r²SCAN+SOC gives neutral antisite tin on the gold sublattice in AuCuNi3Sn2 [P1] (35 atoms per supercell) a DOS near EF (about ±0.4 eV) of 0.623 states/eV per atom.
PBEsol gives Ba2ZnAl2 [Immm] (remark: without LO-TO splitting) a highest-frequency Γ mode without LO–TO splitting of 292 cm-1.
r2SCAN predicts that the (010) surface plane of honeycomb layered Na3SbCo2O6 (4.5 Å thin film) has a largest atomic spin magnetic moment of 2.472 μB.
HSE06 predicts that Co substituting for V in Mg3V2O8 [Cmce] (1 in 4) has a calculated largest Eg near the Fermi energy of 2.757 eV and a calculated gap between the highest occupied and lowest unoccupied levels of 2.757 eV. Experiment gives undoped Mg3V2O8 (Cmce) an optical gap of 3.85 eV (fundamental absorption boundary, optical absorption).
PBEsol gives the (11-20) surface of IrF3 [R-3c] (7.4 Å film) a surface formation energy of 1.25 J m-2.
LDA predicts that Pb6Te3Se2S [Pmm2] has a highest phonon frequency at q = 0 for the cell used in the calculation of 185.5 cm-1.
MACE-MPA-0 (machine-learned potential) predicts that scandium replacing tantalum (next to 3 S and 3 Se) in Hf2Ta2SSe7 [P3m1] (substitution level 1/6) (remark: doubtful: it includes the strain energy of another functional's geometry) has a substitution energy of -2.43 eV.
PBEsol+SOC gives FeCr2Se4 [C2/m] a DOS near EF (about ±0.2 eV) of 0.638 states/eV per atom, a largest atomic spin magnetic moment of 2.784 μB and a largest single-atom μ_orb (magnitude) of 0.016 μB. Experiment gives it an ordered moment of 3.4 μB (monoclinic, for Fe, neutron diffraction).
PBEsol+D3 predicts that a two-dimensional structure of Sn2Ge2S3Se5 [Pm] (2-layer) (remark: doubtful) has an electron affinity χ of 5.79 eV.
HSE06 gives a neutral tungsten-site vacancy in WAl5 [P-1] (36-atom simulation cell, W-rich chemical potentials) (remark: doubtful: it includes the strain energy of another functional's geometry) an energy of formation of 2.70 eV.
N12 gives the (001) surface plane of Pt6Ni2Al [C2/m] (7.7 Å thin film) a DOS near EF (about ±0.2 eV) of 1.388 states/eV per atom and a largest atomic spin magnetic moment of 0.008 μB.
vdW-DF-C09 predicts that the (100) surface of TaMo10 [C2/m] (16.8 Å film) (remark: doubtful: it includes the strain energy of another functional's geometry) has a surface formation energy of 3.90 J m-2.
PBEsol predicts that a (100) slab of Sc5SbSe5 (≈12-Å-thick layer with the outermost Sc substituted by Al, indices in the ordered crystal's lattice basis) has a DOS near EF (about ±0.2 eV) of 0.260 states/eV per atom.
r²SCAN+D3(BJ) gives Hf2SSe3 [P2/m] a calculated bandgap of 0.84 eV. In experiments on Hf2SSe3 (alloy, P-3m1), the band gap is 1.35 eV (300 K, optical absorption edge).
PBEsol gives La4Ag3Au [Pm] a DOS near EF (about ±0.4 eV) of 0.956 states/eV per atom and a mixing enthalpy with respect to Pnma LaAu and Pnma LaAg of -2.658 meV/atom.
HSE06 gives gallium replacing cadmium (site 2 of 3) in Cd3PI3 [Pm] (substitution level 1/12) an a of 7.363 Å, a b-axis length of 4.496 Å, a c-axis length of 7.856 Å, a d_avg (doped site to nearest atom) of 2.424 Å and a ΔV/V (per-atom volumes) of -0.449 %.